1. akimotoite (MgO₃Si) (R3̄): LAK average volume per atom 9 Å³/atom; vs experiment: volume = 8.75 Å³/atom (diffraction)
2. chromium phosphide CrP₄ (C2/c): HSEsol E_form -0.3 eV per atom
3. sodium cobalt oxide Na₇Co₂O₆ (C2/c): rev-vdW-DF2 E_form -1.4 eV per atom
4. pyrite-type OsSe₂: B3LYP a 6.052 Å; vs experiment: a = 5.94 Å (C2 (pyrite type), diffraction)
5. Mn4Nb2O9 (P-3c1): HSEsol ε_inf 4.73
6. K₂O₉Si₄ (P6₃/m): BLYP a 6.765 Å, unit cell dimension c 9.672 Å; vs experiment: a = 6.612, c = 9.51 Å (diffraction)
7. barium strontium titanium oxide BaSrTi₂O₆ (Fm3̄m): revTPSS theoretical Eg (direct) 1.93 eV; vs experiment: BaSrTi2O6 (alloy, Pm-3m): smallest direct gap = 3.96 eV (film, optical transmittance)
8. CHf₂Sn MAX phase: PBE0 a 3.316 Å, unit cell dimension c 14.519 Å; vs experiment: a = 3.32, c = 14.39 Å (211 MAX phase)